| formula | space group | system | measured | theory | V/N [Å³/atom] |
|---|---|---|---|---|---|
| Ti2SiGe | Amm2 | - | - | optB88-vdW | 15.7 |
| monoclinic SnCu2S3 | - | pressure: 6 GPa | SnCu2S3 (Cc) at ambient pressure: volume 20.11 Å³/atom (diffraction) | DFT-PBEsol | 18.3 |